According to MACE-MPA-0 (machine-learned potential), CaNbO3 (I4/mcm) has a volume of 12.8 Å³ per atom.
At the r2SCAN level, LaGaSe2 (P21) shows a volume of 25.3 Å³ per atom.
At the TPSS level, Heusler HfPd2Sn shows a volume of 17.6 Å³ per atom.
At the MACE-MPA-0 (machine-learned potential) level, CsNbO3 (R3m) shows a volume of 16.0 Å³ per atom. Measurements on CsNbO3 (P21/c) find a volume of 18.67 Å³/atom (diffraction).
At the PBEsol level, ordered Ga0.5Al0.5N (P-4m2) (-0.8% (001) biaxial strain) shows a volume of 10.8 Å³ per atom.
According to PBEsol, Ca4O3F2 (C2/m) has a volume of 15.0 Å³ per atom.
According to LDA, NaSrInF6 (P312) has a volume of 15.0 Å³ per atom.
At the PBEsol level, MoSi2-type Ti2Pd (I4/mmm) shows a volume of 15.5 Å³ per atom. Experiment gives it a volume of 16.00 Å³/atom (diffraction).
According to PBEsol, RuNi3Si8 (Pm-3m) (+2.4% (001) biaxial strain) has a volume of 13.7 Å³ per atom.
According to PBEsol, Mo8FeW (P-1) (remark: not the ground state) has a volume of 15.0 Å³ per atom.
At the PET-OMat-S (machine-learned potential) level, Mg2SnTe2Se2 (P2) (under 6 GPa pressure) shows a volume of 27.3 Å³ per atom.
At the PET-MAD-S 1.6+D3(BJ) (machine-learned potential) level, O1-NiO2 (P-3m1) shows a volume of 10.0 Å³ per atom.
At the r2SCAN level, RbMoTeO6 (P312) (+0.5% uniaxial strain along [0001]) shows a volume of 17.0 Å³ per atom.
According to LDA, ZnCuTeF (P4/nmm) has a volume of 15.2 Å³ per atom.
According to SevenNet-l3i5 (machine-learned potential), Y3GeSe2 (C2/m) has a volume of 24.9 Å³ per atom.
At the PET-MAD-S 1.6+D3(BJ) (machine-learned potential) level, CaZnP (C2/m) (uniaxially strained by +3% along [010]) shows a volume of 20.9 Å³ per atom.
According to LDA, ordered In0.5Ga0.5P0.5As0.5 (Pmm2) (uniaxially strained by -3.6% along [001]) has a volume of 23.2 Å³ per atom.
At the rSCAN level, AuBiIn (F-43m) shows a volume of 26.8 Å³ per atom.
According to PET-OMAD-S (machine-learned potential), half-Heusler LiMgBi (F-43m) has a volume of 25.6 Å³ per atom.
According to PBEsol, NaLi2Sb (Fm-3m) has a volume of 19.4 Å³ per atom.
According to PET-OMAD-S (machine-learned potential), In5B2Sb3As4 (R3m) has a volume of 26.1 Å³ per atom.
At the HSE06 level, ordered Sn0.75Ge0.25O2 (P-4m2) (under 2.5 GPa pressure) shows a volume of 12.6 Å³ per atom.
At the SOGGA level, HfMoGe (Pnma) shows a volume of 16.6 Å³ per atom.
At the HSE06 level, Ti4CuAgAl6 (C2/m) shows a volume of 15.6 Å³ per atom.
At the r2SCAN level, LuMoO4Br (P-1) (-1.6% uniaxial strain along [001]) shows a volume of 17.0 Å³ per atom.
According to r2SCAN, PbCd3SeS3 (Cm) has a volume of 28.0 Å³ per atom.
According to MACE-MPA-0 (machine-learned potential), CaTa2O6 (P4/mmm) has a volume of 13.8 Å³ per atom. Measurements on CaTa2O6 (Pnma) find a volume of 12.41 Å³/atom (diffraction).
According to LDA, CuAgZnSnS4 (I-4) has a volume of 20.2 Å³ per atom.
According to r2SCAN, La3As2Sb (P-3m1) has a volume of 31.6 Å³ per atom.
According to r2SCAN, V5Cr (Cmmm) has a volume of 12.9 Å³ per atom.
According to MACE-MPA-0 (machine-learned potential), Pd3MgCu2 (P-3m1) has a volume of 14.8 Å³ per atom.
According to HSE06, MoN (P63/mmc) (uniaxially strained by +0.5% along [0001]) has a volume of 9.8 Å³ per atom. When unstrained MoN (P63mc) is measured, the volume is 10.01 Å³/atom (diffraction).